formula; space group; measured; functional; volume [Å³ per atom]
CaZn2P2; P-3m1; volume = 19.31 Å³/atom (diffraction); LDA; 18.0